Simulation summary

compound & symmetry & system & functional & remark & result & measured \\
\hline
YZr2Zn & P4mm & (110) surface, 9.3 Å film & PET-OMat-S (machine-learned potential) & - & surface energy γ 1.06 J/m2 & - \\
beta-platinum dioxide & - & - & r2SCAN meta-GGA & - & volume 10.8 Å³ per atom & - \\
ordered BiInTe$_{1.5}$S$_{1.5}$ & Pm & - & HSE06+D3(BJ) & - & volume 27.2 Å³ per atom & - \\
lithium niobite (LiNbO$_{2}$) & - & Ga$_\text{Nb}$, site fraction 1/8 & RS-DDH & - & computed energy gap between occupied and unoccupied states 0.586 eV & - \\
CaNiPN & P4/nmm & (1 0 0) slab, film thickness 9.0 Å & HSE06 hybrid DFT & - & work function φ 3.22 eV & - \\
NbIr3 & R-3m & - & SevenNet-0 (machine-learned potential) & - & isotropic shear modulus μ (Hill approximation) 61.07 GPa; polycrystalline Young's modulus (Hill) 171.8 GPa; C$_{11}$ 385.1 GPa; C$_{12}$ 268.1 GPa; C$_{44}$ 62.82 GPa; Poisson's ratio ν$_{H}$ in the Hill approximation 0.407 & - \\
K$_{2}$SrZn$_{2}$S$_{4}$ & C2/m & - & r2SCAN meta-GGA & - & lattice constant a 15.73 Å; unit cell dimension b 4.026 Å; lattice parameter c 7.952 Å & - \\
La$_{2}$NiCuGe$_{4}$ & C2 & Si$_\text{Ge}$ (site 2 of 4), site fraction 1/16 & r2SCAN meta-GGA & - & lattice constant a 4.348 Å; unit cell dimension b 17.00 Å; lattice parameter c 4.245 Å; mean dopant–neighbour distance over the 3 closest atoms 2.426 Å; change in average atomic volume -0.417 % & - \\
niobium monosulfide & P3m1 & Sn$_\text{Nb}$, site fraction 1/18 & r2SCAN meta-GGA & - & electronic density of states near the Fermi level (within about 0.4 eV) 0.603 states/eV per atom & - \\
Cr$_{2}$PdTe$_{6}$ & P$\bar{3}$1m & atomically thin sheet, 2 ML & DFT-LDA & - & electronic density of states near the Fermi level (within about 0.2 eV) 0.518 states/eV per atom; near-E$_{F}$ spin polarization 34.42 %; maximum local spin moment 2.658 μ_B & - \\
HfTeSe$_{4}$ & - & S$_\text{Se}$ (next to 2 Hf and 1 Te) in a sheet, site fraction 1/24 & HISS & - & electron affinity χ 4.56 eV & - \\
BaBOF$_{3}$ & P2$_{1}$/c & Ge$_\text{B}$, site fraction 1/8 & HSE06 hybrid DFT & - & computed widest band gap in the vicinity of the Fermi level 2.877 eV; computed energy gap between occupied and unoccupied states 2.417 eV; net spin magnetic moment per cell 1 μ_B; maximum local spin moment 0.168 μ_B & - \\
FrLiMgTe$_{2}$ & I$\bar{4}$m2 & (1 0 0) slab, film thickness 13.9 Å & HSE06 hybrid DFT & - & computed minimum direct energy gap 2.612 eV & - \\
Ni$_{2}$HfGe$_{2}$ & P4/nmm & (1 0 0) slab, film thickness 5.6 Å & r2SCAN+rVV10 & - & work function φ 4.45 eV & - \\
MgYCu$_{2}$ & Fm$\bar{3}$m & (1 1 0) slab, film thickness 11.6 Å & MGGAC & - & electronic density of states near the Fermi level (within about 0.2 eV) 0.730 states/eV per atom & - \\
In2Sb4Se4Te5 & Cm & sheet, 2 layers & r2SCAN+D3(BJ) & - & cleavage energy 0.32 J/m2 & - \\
Ga$_{4}$Al$_{2}$AsSb$_{5}$ & P3m1 & Sn$_\text{Sb}$ (site 3 of 5), site fraction 1/20 & M06-SX & - & computed energy gap between occupied and unoccupied states 0.000 eV & - \\
Cu2GaBSe4 & Ama2 & - & GGA-PBEsol & - & volume 19.1 Å³ per atom & - \\
Li3AlGa2S6 & Cm & - & SevenNet-l3i5 (machine-learned potential) & - & formation energy -0.97 eV atom⁻¹ & - \\
Ta4Mo & R-3m & - & r2SCAN meta-GGA & - & lattice constant a 4.623 Å; lattice parameter c 14.22 Å; theoretical density 15.52 g/cm3; ⟨d$_{NN}$⟩ 2.781 Å; minimum distance between any two atoms 2.756 Å & - \\
CuAg3Hg2Si2S8 & P1 & - & HSE06 hybrid DFT & - & energy of mixing ΔE$_{mix}$ (reference states: Cu$_{2}$HgSiS$_{4}$ and Ag$_{2}$HgSiS$_{4}$, both in space group Pmn21) 6.852 meV per atom & - \\
D022 vanadium trialuminide & - & Pd$_\text{V}$, site fraction 1/9 & HSE06 hybrid DFT & doubtful: it includes the strain energy of another functional's geometry & substitutional energy 0.20 eV & - \\
CsRb$_{2}$In$_{9}$ & I$\bar{4}$m2 & - & PET-MAD-S 1.6 (machine-learned potential) & - & C$_{44}$ 14.14 GPa; highest Γ-point phonon frequency of the simulation cell 197.4 cm-1; energy of mixing ΔE$_{mix}$ (reference states: CsIn$_{3}$ and RbIn$_{3}$, both in space group I$\bar{4}$m2) 3.585 meV per atom; Poisson's ratio ν$_{H}$ in the Hill approximation 0.291; longitudinal wave velocity of the polycrystalline aggregate 2.837 km/s; isotropic aggregate V$_{S}$ 1.541 km/s & - \\
SrMnZrN$_{3}$ & P2$_{1}$/m & - & GGA-PBEsol & - & formation energy -1.09 eV atom⁻¹ & - \\
Ti$_{2}$NbAl$_{3}$ & P$\bar{3}$m1 & (11$\bar{2}$0) slab, film thickness 6.8 Å & GGA-PBEsol & - & work function φ 4.39 eV & - \\
Ga$_{2}$InP$_{2}$As & Pmm2 & - & r2SCAN meta-GGA & - & volume 22.8 Å³ per atom & - \\
Rb2PtAs2 & Cmcm & (100) surface, 6.6 Å film & GGA-PBEsol & - & surface energy γ 0.17 J/m2 & - \\
CoNiZnGe & F$\bar{4}$3m & - & HSE06 hybrid DFT & doubtful: it includes the strain energy of another functional's geometry & formation energy -0.24 eV atom⁻¹ & - \\
Pt$_{6}$AuCu$_{5}$ & Immm & neutral v$_\text{Cu}$ (site 2 of 3), vs. pure elements, 36 atoms/cell & r2SCAN+SOC & doubtful: it includes the strain energy of another functional's geometry & formation energy E$_{f}$ 1.47 eV & - \\
Sc$_{6}$As$_{2}$S & C2/m & (1 1 0) slab, film thickness 10.6 Å & r2SCAN meta-GGA & - & computed VBM–CBM gap 0.00 eV & - \\
chalcopyrite AgAlSe2 & I-42d & - & HSE06 hybrid DFT & - & computed widest band gap in the vicinity of the Fermi level 2.302 eV; computed energy gap between occupied and unoccupied states 2.302 eV & band gap 2.7 eV (powder, diffuse reflectance) \\
Ge8SiC & Imm2 & neutral C vacancy, 50-atom cell & HSE06 hybrid DFT & - & electronic density of states near the Fermi level (within about 0.4 eV) 0.123 states/eV per atom & - \\